{"formula": "TaAu", "sg": "P4/mmm", "xc": "DFT (PBEsol)", "c13 [GPa]": 181.7, "c33 [GPa]": 315.4, "c44 [GPa]": 131.6, "ν (Hill average)": 0.331, "longitudinal sound velocity vl (polycrystalline) [km s⁻¹]": 4.221, "vt (polycrystal) [km s⁻¹]": 2.123}
{"formula": "ZnSc2", "sg": "I4/mmm", "xc": "DFT (PBEsol)", "c13 [GPa]": 55.89, "c33 [GPa]": 96.09, "c44 [GPa]": 61.74, "ν (Hill average)": 0.252, "longitudinal sound velocity vl (polycrystalline) [km s⁻¹]": 5.410, "vt (polycrystal) [km s⁻¹]": 3.117}
{"formula": "Zn2SbNi3O8", "sg": "R-3m", "xc": "DFT (PBEsol)", "remark": "not the ground state", "c13 [GPa]": 121.6, "c33 [GPa]": 302.2, "c44 [GPa]": 63.37, "largest local magnetic moment (spin contribution) [μ_B]": 1.288, "ν (Hill average)": 0.339, "longitudinal sound velocity vl (polycrystalline) [km s⁻¹]": 6.437}
{"formula": "GaMgCo2Ir2Ti2", "sg": "P-4m2", "xc": "DFT (PBEsol)", "c13 [GPa]": 180.2, "c33 [GPa]": 243.2, "c44 [GPa]": 110.0, "largest local magnetic moment (spin contribution) [μ_B]": 0.596, "ν (Hill average)": 0.350, "longitudinal sound velocity vl (polycrystalline) [km s⁻¹]": 5.212}
{"formula": "Hg2SiS4", "sg": "I-42m", "xc": "vdW-DF2", "c13 [GPa]": 36.55, "c33 [GPa]": 51.64, "c44 [GPa]": 20.24, "ν (Hill average)": 0.355, "longitudinal sound velocity vl (polycrystalline) [km s⁻¹]": 3.332, "vt (polycrystal) [km s⁻¹]": 1.579}
{"formula": "Sr2AsBr", "sg": "R-3m", "case": "lattice fixed to that of Sr2AsCl", "xc": "r2SCAN meta-GGA", "c13 [GPa]": 27.42, "c33 [GPa]": 49.11, "c44 [GPa]": 26.85, "ν (Hill average)": 0.253, "longitudinal sound velocity vl (polycrystalline) [km s⁻¹]": 3.996, "vt (polycrystal) [km s⁻¹]": 2.298}
{"formula": "PtPd2Cu", "sg": "P4/mmm", "xc": "DFT (PBEsol)", "c13 [GPa]": 195.7, "c33 [GPa]": 272.6, "c44 [GPa]": 97.96, "ν (Hill average)": 0.361, "longitudinal sound velocity vl (polycrystalline) [km s⁻¹]": 4.651, "vt (polycrystal) [km s⁻¹]": 2.168}
{"formula": "GaIrCr", "sg": "P3m1", "xc": "DFT (PBEsol)", "remark": "doubtful", "c13 [GPa]": 130.9, "c33 [GPa]": 353.8, "c44 [GPa]": 52.05, "largest local magnetic moment (spin contribution) [μ_B]": 2.216, "ν (Hill average)": 0.357, "longitudinal sound velocity vl (polycrystalline) [km s⁻¹]": 4.764}
{"formula": "ZnCo2Lu3", "sg": "P4/mmm", "xc": "r2SCAN meta-GGA", "c13 [GPa]": 53.99, "c33 [GPa]": 124.9, "c44 [GPa]": 55.13, "largest local magnetic moment (spin contribution) [μ_B]": 1.286, "ν (Hill average)": 0.243, "longitudinal sound velocity vl (polycrystalline) [km s⁻¹]": 3.776}
{"formula": "AuBaSeF", "sg": "P4/nmm", "xc": "DFT-LDA", "c13 [GPa]": 68.44, "c33 [GPa]": 86.97, "c44 [GPa]": 18.93, "ν (Hill average)": 0.370, "longitudinal sound velocity vl (polycrystalline) [km s⁻¹]": 3.564, "vt (polycrystal) [km s⁻¹]": 1.621}
{"formula": "PtCo8", "sg": "I4/mmm", "case": "lattice fixed to that of Co8Ni", "xc": "DFT (PBEsol)", "c13 [GPa]": 251.0, "c33 [GPa]": 411.6, "c44 [GPa]": 202.2, "largest local magnetic moment (spin contribution) [μ_B]": 1.650, "ν (Hill average)": 0.303, "longitudinal sound velocity vl (polycrystalline) [km s⁻¹]": 6.480}
{"formula": "Y2O", "sg": "P-3m1", "case": "on the lattice of Sc2O", "xc": "r2SCAN meta-GGA", "c13 [GPa]": 142.6, "c33 [GPa]": 272.7, "c44 [GPa]": 7.50, "ν (Hill average)": 0.417}
{"formula": "GaZnCo2Ir2Ti2", "sg": "P-4m2", "xc": "DFT (PBEsol)", "c13 [GPa]": 210.6, "c33 [GPa]": 250.2, "c44 [GPa]": 117.3, "largest local magnetic moment (spin contribution) [μ_B]": 0.579, "ν (Hill average)": 0.389, "longitudinal sound velocity vl (polycrystalline) [km s⁻¹]": 5.027}
{"formula": "1T-TiTe2", "xc": "r2SCAN+D3(BJ)", "c13 [GPa]": 15.98, "c33 [GPa]": 41.37, "c44 [GPa]": 17.80, "ν (Hill average)": 0.223}
{"formula": "BiCsS2", "sg": "R3m", "xc": "HSE06 hybrid DFT", "c13 [GPa]": 22.92, "c33 [GPa]": 75.49, "c44 [GPa]": 18.44, "ν (Hill average)": 0.274, "longitudinal sound velocity vl (polycrystalline) [km s⁻¹]": 3.480, "vt (polycrystal) [km s⁻¹]": 1.941}
{"formula": "IrMo2O6", "sg": "P-3m1", "xc": "r2SCAN meta-GGA", "remark": "not the ground state", "c13 [GPa]": 197.8, "c33 [GPa]": 488.6, "c44 [GPa]": 155.9, "largest local magnetic moment (spin contribution) [μ_B]": 1.411, "ν (Hill average)": 0.359, "longitudinal sound velocity vl (polycrystalline) [km s⁻¹]": 6.855}
{"formula": "UPTe", "sg": "P4/nmm", "xc": "DFT (PBEsol)", "c13 [GPa]": 73.52, "c33 [GPa]": 105.7, "c44 [GPa]": 6.48, "largest local magnetic moment (spin contribution) [μ_B]": 1.450, "ν (Hill average)": 0.415, "experiment": "UPTe (I4/mmm): ordered moment = 1.44 μB (for U, at liquid helium temperature, by neutron diffraction)"}
{"formula": "NiRuCo4", "sg": "P-6m2", "xc": "DFT (PBEsol)", "c13 [GPa]": 143.9, "c33 [GPa]": 450.3, "c44 [GPa]": 110.2, "largest local magnetic moment (spin contribution) [μ_B]": 1.712, "ν (Hill average)": 0.291, "longitudinal sound velocity vl (polycrystalline) [km s⁻¹]": 6.443}
{"formula": "infinite-layer CuSrO2", "xc": "optB88-vdW", "c13 [GPa]": 43.02, "c33 [GPa]": 169.0, "c44 [GPa]": 53.92, "ν (Hill average)": 0.249, "longitudinal sound velocity vl (polycrystalline) [km s⁻¹]": 6.029, "vt (polycrystal) [km s⁻¹]": 3.484}
{"formula": "AlNa2H5", "sg": "P4/mmm", "xc": "N12", "c13 [GPa]": 9.48, "c33 [GPa]": 90.84, "c44 [GPa]": 4.82, "ν (Hill average)": 0.319}
{"formula": "IrRbS2", "sg": "P-3m1", "xc": "r2SCAN meta-GGA", "c13 [GPa]": 38.83, "c33 [GPa]": 121.9, "c44 [GPa]": 33.11, "ν (Hill average)": 0.268, "longitudinal sound velocity vl (polycrystalline) [km s⁻¹]": 4.507, "vt (polycrystal) [km s⁻¹]": 2.538}
{"formula": "MgGe2", "sg": "R-3m", "xc": "r2SCAN meta-GGA", "c13 [GPa]": 37.00, "c33 [GPa]": 98.25, "c44 [GPa]": 24.41, "ν (Hill average)": 0.272, "longitudinal sound velocity vl (polycrystalline) [km s⁻¹]": 4.779, "vt (polycrystal) [km s⁻¹]": 2.675}
{"formula": "Fe2Ni9Pb", "sg": "P4/mmm", "xc": "DFT (PBEsol)", "c13 [GPa]": 159.8, "c33 [GPa]": 262.0, "c44 [GPa]": 103.2, "largest local magnetic moment (spin contribution) [μ_B]": 2.892, "ν (Hill average)": 0.312, "longitudinal sound velocity vl (polycrystalline) [km s⁻¹]": 5.514}
{"formula": "TiSe2", "sg": "R-3m", "xc": "vdW-DF2", "c13 [GPa]": 9.04, "c33 [GPa]": 31.16, "c44 [GPa]": 2.00, "ν (Hill average)": 0.316}
{"formula": "BiSc2S", "sg": "R-3m", "xc": "HSE06 hybrid DFT", "c13 [GPa]": 62.36, "c33 [GPa]": 143.3, "c44 [GPa]": 63.70, "ν (Hill average)": 0.252, "longitudinal sound velocity vl (polycrystalline) [km s⁻¹]": 4.821, "vt (polycrystal) [km s⁻¹]": 2.774}
{"formula": "MgCdSi2As4", "sg": "I-4", "xc": "DFT (PBEsol)", "c13 [GPa]": 53.55, "c33 [GPa]": 78.57, "c44 [GPa]": 41.34, "ν (Hill average)": 0.303, "longitudinal sound velocity vl (polycrystalline) [km s⁻¹]": 4.907, "vt (polycrystal) [km s⁻¹]": 2.610}
{"formula": "Y2MgTe4", "sg": "R-3m", "xc": "r2SCAN+D3(BJ)", "c13 [GPa]": 13.41, "c33 [GPa]": 44.00, "c44 [GPa]": 12.45, "ν (Hill average)": 0.246}
{"formula": "TiVS2Se2", "sg": "P-3m1", "xc": "r2SCAN+rVV10", "c13 [GPa]": 12.18, "c33 [GPa]": 41.81, "c44 [GPa]": 14.98, "largest local magnetic moment (spin contribution) [μ_B]": 1.258, "orbital contribution to the magnetic moment of the most magnetic element [μ_B]": -0.023, "ν (Hill average)": 0.233}
{"formula": "ScSbSeTe2", "sg": "R3m", "xc": "rVV10", "c13 [GPa]": 22.02, "c33 [GPa]": 55.55, "c44 [GPa]": 21.27, "ν (Hill average)": 0.257}
{"formula": "AlTaNb2", "sg": "P4/mmm", "xc": "r2SCAN meta-GGA", "c13 [GPa]": 120.4, "c33 [GPa]": 273.3, "c44 [GPa]": 66.71, "ν (Hill average)": 0.325, "longitudinal sound velocity vl (polycrystalline) [km s⁻¹]": 5.316, "vt (polycrystal) [km s⁻¹]": 2.705}
{"formula": "ZnCo2Sc3", "sg": "P4/mmm", "xc": "r2SCAN meta-GGA", "c13 [GPa]": 60.86, "c33 [GPa]": 146.7, "c44 [GPa]": 66.24, "largest local magnetic moment (spin contribution) [μ_B]": 1.243, "ν (Hill average)": 0.234, "longitudinal sound velocity vl (polycrystalline) [km s⁻¹]": 5.654}
{"formula": "RhBO3", "sg": "R-3c", "xc": "r2SCAN meta-GGA", "c13 [GPa]": 162.2, "c33 [GPa]": 249.2, "c44 [GPa]": 132.3, "ν (Hill average)": 0.281, "longitudinal sound velocity vl (polycrystalline) [km s⁻¹]": 8.062, "vt (polycrystal) [km s⁻¹]": 4.448}